crystal & symmetry & case & observed & method & remark & largest local magnetic moment (spin contribution) [μB] \\
\hline
Fe2CrSi2O8 & P-1 & - & - & r²SCAN & - & 4.030 \\
TiSnMn$_{2}$O$_{6}$ & R3, #146 & - & - & mBJ & - & 4.559 \\
Fe$_{2}$YBGe & Cmcm, #63 & - & - & PBE & - & 1.230 \\
HfTi$_{2}$BaO$_{6}$ & R32, #155 & - & - & HSE06 & - & 0.649 \\
Li4Co3WO8 & R-3m & - & - & PBE+U & - & 2.690 \\
SnMn$_{3}$ & P6$_{3}$/mmc, #194 & (0001)-plane biaxial strain: +1%, cell clamped out of plane & unstrained SnMn3 (P63/mmc): ordered moment = 3 μB (for Mn, by neutron diffraction) & PBE & - & 1.847 \\
ZnMnCd$_{2}$Te$_{4}$ & Cm, #8 & - & - & PBE & doubtful & 4.255 \\
Mn$_{2}$Ba$_{3}$S$_{8}$ & R-3m, #166 & - & - & PBE & not the ground state & 1.881 \\